Calculated properties

crystal & space group & system & method & remark & result & observed \\
\hline
ZrTiP2O & C2/m & - & HSE06 & - & density of states within about 0.2 eV of the Fermi level 0.116 states/eV per atom & - \\
KMgRhH6 & #216 & - & r²SCAN & - & mean electron mass 0.54 electron masses & - \\
K2CdSnS4 & #5 & ε_[010] = -0.8%, uniaxial & PBEsol & - & static permittivity 10 & - \\
YSc3 & #194 & - & PBEsol & - & calculated band gap 0.0 eV & - \\
K2BaMo2O8 & #166 & - & BEEF-vdW & - & mean electron mass 2.76 electron masses & - \\
Ga2BiSbO8 & #65 & - & PBEsol & without LO-TO splitting & top optical phonon 728 cm⁻¹ & - \\
In2Ga2TeSe5 & #8 & - & PBEsol+D3(BJ) & doubtful & hole mass (harmonic mean over directions) 0.675 m_e & - \\
InAl3P4 & #25 & - & SevenNet-l3i5 (machine-learned potential) & - & volume 22 Å³ per atom & - \\
HgIn2TeSe3 & Cm & - & HSE12 & - & mean electron mass 0.13 electron masses & - \\
MgZnSe2 & #156 & under 3 GPa pressure & r²SCAN & - & change in volume -4.681 % & - \\
Cs2KRbAg2Sb2 & Pm & - & r²SCAN & - & energy of formation -0.5 eV per atom & - \\
Mg2NiN2 & #12 & - & r²SCAN & - & volume 12 Å³ per atom & - \\
SrCa & R-3m & - & HSE06 & - & calculated band gap 0.0 eV & - \\
FeSb2 & Pnnm & - & r²SCAN & - & bulk modulus 113 GPa & bulk modulus 84 GPa (orthorhombic marcasite-type, high-pressure compression experiment) \\
PoTeSe4 & #10 & +1.8% [100]/[010] shear strain & r2SCAN+D3(BJ) & without LO-TO splitting & top optical phonon 215 cm⁻¹ & - \\
MgCu & #123 & - & r²SCAN & - & density of states within about 0.4 eV of the Fermi level 0.282 states/eV per atom; Drude plasma energy (mean over directions) 8.661 eV; Drude plasma energy (in the basal plane) 8.651 eV; Drude plasma energy (along c) 8.680 eV; resistivity times mean free path, ρλ (mean over directions) 8.338 10⁻¹⁶ Ω m²; resistivity times mean free path, ρλ (in the basal plane) 8.343 10⁻¹⁶ Ω m² & - \\
Nb2Ga & #139 & - & PBEsol+SOC & - & energy of formation -0.2 eV per atom & - \\
Ba2Cu2In & #71 & - & PET-OMat-S (machine-learned potential) & doubtful: it relaxed to a cell whose proportions differ from the given one's by over 8% & shear modulus (Hill average) 11.86 GPa; Young's modulus (Hill average) 31.02 GPa; Poisson's ratio (Hill average) 0.307; longitudinal speed of sound in a polycrystal 2.696 km/s; transverse speed of sound in a polycrystal 1.422 km/s; elastic Debye temperature 153.6 K & - \\
PdNO2Cl6 & Cmmm & at 1.5 GPa & HSE06+D3(BJ) & - & lowest optical phonon at the zone centre (negative if imaginary) -140.2 cm⁻¹ & - \\
B35 iron monogermanide & - & biaxial ε∥ = -3%, (10-10) plane & LAK & - & density of states within about 0.2 eV of the Fermi level 0.458 states/eV per atom; spin polarisation near the Fermi level 3.78 %; largest spin moment on one atom 2.426 μB & unstrained FeGe (P6/mmm): ordered moment 1.7 μB (for Fe, roughly) \\
chalcopyrite ZnSnP2 & I-42d & +1.6% uniaxial strain along [001] & HSE06 & - & calculated band gap 1.6 eV & unstrained ZnSnP2 (chalcopyrite, I-42d): band gap 1.45 eV \\
LiNbOsSi & #216 & - & mBEEF & - & energy of formation -0.5 eV per atom & - \\
Ba2AuCu & #123 & - & LDA & - & energy of formation -0.3 eV per atom & - \\
zirconium sulfocarbide MAX phase & - & - & HSE06 & - & calculated band gap 0.0 eV & band gap 0 eV (211 MAX phase, hexagonal, metallic, no gap) \\
Cd3Hg2S4Te & #44 & under biaxial strain of +3% in the (100) plane, other dimensions fixed & PBEsol & - & energy relative to the unstrained cell 17.35 meV/atom; mean in-plane stress, positive in tension 3.236 GPa & - \\
CsPbGaCl6 & P312 & - & PBEsol+D3(BJ) & - & energy of formation -1.4 eV per atom & - \\
tetragonal strontium titanium trioxide & - & +1.2% [110]/[001] shear strain & r²SCAN & without LO-TO splitting & top optical phonon 834 cm⁻¹ & unstrained SrTiO3 (cubic perovskite, Pm-3m): highest zone-centre phonon 544 cm⁻¹ (single crystal, 300 K, infrared ellipsometry) \\
In2Al2As3Sb & #160 & - & PBEsol & without LO-TO splitting & top optical phonon 347 cm⁻¹ & - \\
vulcanite CuTe & Pmmn & +4.5% biaxial strain in the (001) plane, other dimensions held & rVV10 & without LO-TO splitting & top optical phonon 160 cm⁻¹ & - \\
Ni3Al (trinickel aluminide) & #225 & - & LDA & - & density of states within about 0.2 eV of the Fermi level 0.664 states/eV per atom; mean Fermi velocity 3.206 10⁵ m/s & - \\
Pb2Ge3 & #74 & keeping the Sn2Ge3 lattice & r²SCAN & - & mean distance to the nearest neighbour 2.548 Å; mean distance from the Pb site to its 4 nearest neighbours 2.710 Å & - \\
LaHgSi & #194 & - & MVS & - & density of states within about 0.2 eV of the Fermi level 0.676 states/eV per atom & - \\